When InNi2 (P63/mmc) at ambient pressure is measured, the volume is 13.56 Å³/atom (diffraction). PBE predicts that hexagonal InNi₂ [P6₃/mmc] (P = 2 GPa) has a volume of 14 Å³/atom.
PBEsol predicts that Al₂GaInN₄ [Cm] (-1% (001) biaxial strain) has a mean electron effective mass of 0.20 m_e.
PET-OMat-S (machine-learned potential) gives Pt₅CoGeSi₅ [Pm] a formation energy of -0.5 eV/atom.
r2SCAN predicts that L12 Pd3Au [Pm-3m] has a lowest optical phonon at the zone centre (negative if imaginary) of 120.3 cm⁻¹.
PBEsol predicts that GaIn₄As₃Sb₂ [Cm] has a formation energy of -0.1 eV/atom.
MACE-MPA-0 (machine-learned potential) predicts that AgNa₃O [Pm3̄m] (-0.8% (001) biaxial strain) has a lowest optical phonon at the zone centre (negative if imaginary) of 80.40 cm⁻¹.
PBE gives Cd3Zn3S4Se2 [P3m1] (-1% biaxial strain in the (0001) plane) a strain normal to the (0001) plane of 0.690 %.
HSE06@PBE gives MgNaF₃ [Pm3̄m] a calculated band gap of 8.3 eV.
PBE predicts that VTi₂HfO₈ [Cm] (+1.5% (001) biaxial strain) has a volume of 13 Å³/atom.
SevenNet-0 (machine-learned potential) predicts that SrSb2Ta2O9 [I4/mmm] (at 4 GPa) has a volume of 13 Å³/atom.
rev-vdW-DF2 predicts that MoTaSe4 [P-6m2] has a formation energy of -0.7 eV/atom.
SevenNet-0 (machine-learned potential) predicts that Al₉NbTaTi [Fmm2] (+3% shear, axes [001] and [010]) has an energy relative to the unstrained cell of 1.112 meV/atom and a shear stress of 0.760 GPa.
PET-OMat-S+D3(BJ) (machine-learned potential) predicts that Zn₄S₃Se [P3m1] has a volume of 20 Å³/atom.
r2SCAN predicts that Al₃Ga₄N₄Sb₃ [Cm] has a volume of 17 Å³/atom.
PBE predicts that HfVN2 [P4/mmm] (no spin) (remark: doubtful: it includes the strain energy of another functional's geometry) has an energy relative to the ferromagnetic start of 43.71 meV per V atom.
GW (G0W0@PBE) predicts that AlBN₂ [Pmc2₁] (+3% uniaxial deformation along [100]) has a calculated smallest direct gap of 5.966 eV.